MnNiAs in #62 / r²SCAN / atomic volume 14 A^3/atom
Hf2ZrNi4Si4 in #71, Si_i defect / r²SCAN / lattice volume expansion due to a single silicon interstitial 17.9 Å³ / change in the cell's net magnetic moment due to a single silicon interstitial 0.00 Bohr magnetons
ZrSe2 in P-3m1, interstitial Co / the study of a defect (r2SCAN+rVV10, against HSE06's band edges) / E_form (mid-gap Fermi level, growth conditions favoring the defect) -0.07 eV / formation energy of the interstitial with the Fermi level at midgap, referenced to the pure element -0.07 eV
BaNdCo2O5 in #47 / r²SCAN (remark: 4f moments left out; the magnetic order is undecided) / magnetization M 0.1 Bohr magnetons per atom
TiSb2 in I4/mcm, (110) surface / r²SCAN / electron work function 5.0 eV
AgAl3P2Te2 in P-4m2, (001) surface / band alignment in G0W0 (on r2SCAN's bands) / G0W0 ionization potential 4.94 eV / EA (G0W0, most stable surface) 3.36 eV
Pb4SnSe5 in #166 / r2SCAN+rVV10 / atomic volume 29 A^3/atom
CaSc4O6 in #63 / r2SCAN+rVV10 / atomic volume 12 A^3/atom
Ba3MgTaNbO9 in #156 / HSE / calculated band gap 4.5 eV
(10-10)-oriented Ti2SiC MAX phase surface / RPBE (remark: on (10−10), next to Si and Ti) / Ea(H2(g) dissociative adsorption, RPBE) 0.56 eV / RPBE activation energy for H2* dissociation 0.71 eV / H2 dissociation TS energy (RPBE) 0.56 eV / RPBE dissociative adsorption energy of H2 (adjacent fragments) 0.17 eV
MgZnO2 in #156 / r²SCAN / atomic volume 12 A^3/atom
WZ InP / HSE / calculated direct gap Eg^dir 1.48 eV; vs expt.: InP (P63mc): band gap = 1.42 eV (nanostructure, 300 K, photoluminescence)
TaMo in Pm-3m / r2SCAN+rVV10 / magnetization M 0.0 Bohr magnetons per atom
(311)-oriented Zr4Ni2N surface in #227, spin-unpolarized / r²SCAN / surface energy σ 2.1 J m-2
Y4As3 in #166 / r²SCAN / maximum local moment m_max 0.06 Bohr magnetons / saturation magnetization 0.00 T / abs((N_↑ − N_↓)/(N_↑ + N_↓)) at EF 0.00 % / E(lowest non-FM order) − E(FM) -6 meV per magnetic atom
Ta5Re in #123 / r2SCAN+rVV10 / atomic volume 17 A^3/atom
(0001)-oriented Sc10In3Te3 surface in #189 / r²SCAN (remark: on the Sc side of (0001), with the saddle 0.64 eV below the gas) / r2SCAN activation energy for H2O dissociation from the gas phase 0.00 eV
MnFeGa2 in Pmmm / r²SCAN / atomic volume 13 A^3/atom
LaAl5 in P6/mmm / r²SCAN / E_f -0.3 eV per atom
Mg7ZnGa16Te16Se16 in C2 / HSEsol / calculated band gap 2.3 eV
LiTi3S6 in #164 / r2SCAN+rVV10 / bulk elastic modulus 50 GPa
Sc5Pb3 in P63/mcm, no spin / r²SCAN / crystallographic density Dx 7.24 g cm⁻³ / cohesive energy per atom 4.17 eV per atom / density of states at the Fermi energy 0.629 per eV per atom
TaGe38Sb7I8 in #146 / HSEsol / E_f 0.0 eV per atom
wolframite-type MgWO4 in #13 / a search for hops corrected in HSE06 (with a learned potential, which alone relaxed some or all structures) / Em (H_i, 3D, HSE06) 1.277 eV
Co5Ir2 in C2/m, (112) surface / r²SCAN / surface energy σ 2.2 J m-2
Ca7Mg24NiO32 in Fmmm / r2SCAN0 (remark: the magnetic order is undecided) / magnetization M 0.0 Bohr magnetons per atom
LiCa2Cu2 in #65 / r2SCAN+rVV10 / bulk elastic modulus 29 GPa
(10-11)-oriented Pd5AuIn3 surface in #193 / r²SCAN / electron work function 4.4 eV
Zr6Ni16Al7 in #225 / r²SCAN / E_f -0.6 eV per atom
Gd2O2(CO3) in #63 / HSE / strongest IR peak position in HSE06 1515 cm⁻¹ / HSE06 integrated intensity of the strongest infrared band 2041 km/mol per formula unit / HSE06 total integrated infrared absorption intensity per unit volume 68.46 km/mol per Å³ / strongest IR line intensity normalized to the sum of all IR intensities, calculated with HSE06 29 % / highest zone-centre vibrational wavenumber from HSE06, excluding the LO shift 1613 cm⁻¹
(102)-oriented InGaBi2 surface in #129 / r2SCAN+rVV10 / electron work function 4.2 eV
Sn5Te4Se in #166 / HSE / calculated band gap 0.0 eV